Calculated properties

Experimentally, Zn2Mo3O8 (P63mc) has a band gap of 1.75 eV (polar hexagonal A2Mo3O8 (kamiokite type), single crystal, optical transmittance). According to mBJ, Zn2Mo3O8 (space group P6_3mc) (after r2SCAN+U structural relaxation) has a computed band gap Eg of 2.2 eV.
At the LDA level, Hf2Au (space group I4/mmm) shows a formation energy of -0.5 eV per atom.
At the MS2 level, TmIn3 (space group Pm-3m) shows a formation energy of -0.4 eV per atom.
Experiment gives SrGa2S4 (Fddd) a = 12.222, b = 20.501, c = 20.843 Å (orthorhombic layered, single crystal, 293 K, Fddd setting, single-crystal XRD, on the paper's own axes). At the RPBE level, SrGa2S4 (space group Fddd) shows a lattice parameter along the a axis of 12.514 Å, a b lattice parameter of 21.066 Å and a length of lattice vector c of 21.716 Å.
According to r2SCAN, Eu2O2(SO4) (space group C2/c) has a formation energy of -2.6 eV per atom.
At the PBE level, Ba2ZnSi2O7 (space group C2/c) (remark: of the electrons alone, at long wavelengths) shows a refr. index of 1.77 and a birefringence magnitude of 0.0271.
In experiments on InBr3 (C2/m), a = 6.646, b = 11.641, c = 6.633 Å (diffraction, on the paper's own axes). At the r2SCAN+D3 level, InBr3 (space group C2/m) shows a lattice parameter along the a axis of 6.751 Å, a b lattice parameter of 11.684 Å, a length of lattice vector c of 6.726 Å and a crystallographic angle β of 109.07 deg.
In experiments on BaAg2SnS4 (I222), the band gap is 1.77 eV (orthorhombic, single crystal). According to r2SCAN0, BaAg2SnS4 (space group I222) has a computed band gap Eg of 2.4 eV.
As measured, ZnCr2Se4 (Fd-3m) has a saturation moment per atom of 0.8571 μB (spinel, 2 K, magnetisation). At the SCAN level, ZnCr2Se4 (space group Fd-3m) shows a net spin moment of 0.9 μ_B/atom.
In the lab, SnS (Pnma) shows a cohesive energy of 682 kJ/mol (heats of formation). According to r2SCAN+rVV10, alpha-SnS (space group Pnma) has an energy required to separate the solid into free neutral atoms of 3.79 eV per atom.
According to HSE06, corrected for spin-orbit coupling, NaInTe2 (space group I4/mcm) has a formation energy of -0.7 eV per atom.
Measurements on NiS (R3m) find a formation enthalpy of -84.89 kJ/mol (millerite, 298.15 K). According to revTPSS, beta-NiS has a formation energy of -0.3 eV per atom.
At the PBEsol level, Ti2AlC MAX phase (remark: the same as without the splitting, since it is a metal in PBEsol) shows a maximum Gamma-point phonon wavenumber with the LO-TO correction of 665 cm^-1.
Measurements on RbI (Fm-3m) find a highest zone-centre phonon of 76 cm⁻¹ (film, far-infrared transmission). At the r2SCAN+rVV10 level, rocksalt RbI (space group Fm-3m) (remark: without LO-TO splitting) shows a highest phonon wavenumber at q = 0 (without LO–TO splitting) of 82 cm^-1.
At the LDA level, La4Cu6MnS10 (space group P-1) shows a lattice parameter along the a axis of 6.395 Å, a b lattice parameter of 7.157 Å, a length of lattice vector c of 8.629 Å, an angle between the b and c axes of 83.30 deg, a crystallographic angle β of 74.18 deg and a γ of 89.83 deg.
Experimentally, Ta5Si3 (I4/mcm) has a = 9.88 Å (T1, tetragonal). At the optB88-vdW level, α-Ta5Si3 (space group I4/mcm) shows a lattice parameter along the a axis of 6.558 Å and a length of lattice vector c of 11.927 Å.